DFT results

We ran PET-OMat-S (machine-learned potential) on tetragonal SrSnO3 (space group I4/mcm) and found that its volume is 13.8 Å³/atom. In the lab, SrSnO3 (Pnma) shows a volume of 13.07 Å³/atom (diffraction).

When Hg6S2SeTe3 (space group No. 8) ((001) plane strained biaxially by +2%, remaining dimensions unchanged) is calculated with Stillinger-Weber (force field), the energy relative to the unstrained cell is 8.001 meV/atom and the mean in-plane stress, positive in tension is 2.093 GPa.

We ran PBEsol on alpha-Ti (space group No. 194) (remark: doubtful) and found that its mean Fermi velocity is 2.547 10⁵ m/s.

When Ga5As4Sb (space group Cm) is calculated with PBEsol, the formation energy is -0.26 eV/atom.

When AgBiO2 (space group No. 99) (under an applied pressure of 4.5 GPa) is calculated with PBE+D3(BJ), the volume is 14.2 Å³/atom.

We ran revPBE on GeSb2Se2Te2 (space group No. 119) and found that its volume is 31.2 Å³/atom.

We ran PBE+D3(BJ) on AlGa3B4N4P4 (space group No. 187) and found that its volume is 14.7 Å³/atom.

When PtPdTe2S2 (space group Pm) is calculated with LDA, the density of states within about 0.2 eV of the Fermi level is 0.203 states/eV per atom.

When ZnSnO2 (space group P4mm) is calculated with LDA+U, the hole mass (harmonic mean over directions) is 1.232 m_e.

We ran PBEsol on AlVRe2 (space group F-43m) (+3% uniaxial strain along [001], other dimensions held) and found that its density of states at the Fermi level is 0.951 states/eV per atom, its mean Fermi velocity is 3.663 10⁵ m/s, its energy relative to the unstrained cell is 11.20 meV/atom and its uniaxial stress, positive in tension is 8.804 GPa.

We ran PBE on Rb2TaNbO6 (space group No. 123) and found that its volume is 13.5 Å³/atom.

We ran HSE06@PBE on Al2GaAs3 (space group No. 119) and found that its calculated smallest direct gap is 2.115 eV.

When an isolated sheet of In2GaBi3S9 is calculated with HSEsol (remark: doubtful), the ionization energy is 6.59 eV.

When M'-YTaO4 (space group P2/c) (-0.5% biaxial strain in the (100) plane) is calculated with PBEsol, the lattice constant a is 5.121 Å, the lattice constant b is 5.395 Å, the lattice constant c is 5.260 Å, the density is 7.681 g/cm³, the mean distance to the nearest neighbour is 1.977 Å and the shortest distance from Ta to its first shell of neighbours is 1.875 Å. Measurements on YTaO4 (M' monoclinic, P2/c) find a density of 7.55 g/cm³ (lightly doped phosphor). Measurements on YTaO4 (P2/c) find a = 5.11, c = 5.292 Å (XRD, on the paper's own axes).

When Cu5Co3 (space group No. 187) (under an applied pressure of 4 GPa) is calculated with SevenNet-0 (machine-learned potential), the volume is 12.3 Å³/atom.

We ran r2SCAN on Ag6CrO5 (space group Cmcm) and found that its largest spin moment on one atom is 2.080 μB.